Calculated properties

Experimentally, GaP0.5As0.5 (alloy, F-43m) has a band gap of 2.0 eV (300 K). Within LDA, ordered GaP0.5As0.5 (No. 11) is found to have a calculated energy gap of 0.34 eV. CsRbCa2AsSb (P4mm) was studied in LDA, where its calculated energy gap equals 1.28 eV. Ag4Pd4Ge (No. 139) was studied in GAM, where its calculated energy gap equals 0.00 eV. Within HSE06, fluorite-type NiSi2 (+2% axial strain in the [110] direction) is found to have a calculated energy gap of 0.00 eV.